NaTaF6 (Fm-3m): theory against experiment

Bulk modulus: calculated: LDA 33.17 GPa; PBEsol+D3(BJ)-ATM 25.2 GPa; PBEsol 24.15 GPa; HSE06 24.15 GPa; PET-MAD-S 1.6 (machine-learned potential) 25.94 GPa; r2SCAN 26 GPa; PBE 21 GPa | experiment: 14.47 GPa (high-pressure powder diffraction)
Lattice constant a: calculated: HSE06 8.411 Å; r2SCAN 8.353 Å | experiment: 8.28 Å (powder X-ray diffraction)